Calculated properties

Crystal, Symmetry, System, measured, Theory, Remark, Result
orthorhombic ZnNbF6, Pmn21, -, -, r²SCAN, -, formation energy -3.0 eV/atom
Ti4GeN3, P63/mmc, -, -, r²SCAN, -, modulus of rigidity (G) 141 GPa; modulus of elasticity in tension 350 GPa
orthorhombic CuAl2PN4, Pmn21, (120) face, -, r²SCAN, -, surface energy σ 2.0 J/m^2
HgSnAs2, I-42d, (103) surface, -, r2SCAN+rVV10, -, surface energy σ 0.6 J/m^2
tetradymite-type Sb2Te2Se, -, -, "band gap 0.34 eV (296 K, optical transmission)", HSE, -, calculated minimum direct band gap 0.35 eV
orthorhombic La3InO6, Cmc21, -, -, r²SCAN, -, net magnetization 0.0 μB/atom
monoclinic sodium cuprate(III) (NaCuO2), C2/m, -, -, r2SCAN+U, -, modulus of rigidity (G) 38 GPa; modulus of elasticity in tension 97 GPa
triclinic Tl4Sb4TeS7, P1, -, -, vdW-DF-cx, -, formation energy -0.3 eV/atom
triclinic ZnGaSi2P4, P1, -, -, r2SCAN+rVV10, -, net magnetization 0.0 μB/atom
tetragonal ScHfPt6, P4/mmm, -, -, the RPA on formation and cohesion (on r2SCAN's orbitals), -, cohesive energy in the random-phase approximation 6.60 eV/atom; RPA formation energy -1.13 eV/atom
BiTiSiO5, P4/nmm, -, -, r2SCAN+U+rVV10, -, calculated band gap Eg 0.0 eV
trigonal Ti6Mn6Fe3Ga2Si, P-3m1, -, -, r²SCAN, the magnetic order is undecided, net magnetization 0.3 μB/atom
monoclinic PdGa2Se4, C2/m, -, -, r2SCAN+rVV10, -, mass per unit volume 5.85 g/cm3; formation energy ΔEcp relative to the most competing phases 64 meV atom⁻¹; cohesive energy (E_coh) 3.59 eV/atom
tetragonal AlV2O4, I41md, -, -, r2SCAN+U, -, net magnetization 0.0 μB/atom
orthorhombic Ta4Mn5CoAl2, Amm2, -, -, "r2SCAN with spin-orbit coupling, self-consistent", -, "magnetic anisotropy constant K (r²SCAN, self-consistent) 1.77 MJ/m³; MAE per magnetic atom (r2SCAN, self-consistent) 0.313 meV"
orthorhombic AlCrO4F, P212121, -, -, r2SCAN+rVV10, -, cell volume per atom 13 A^3/atom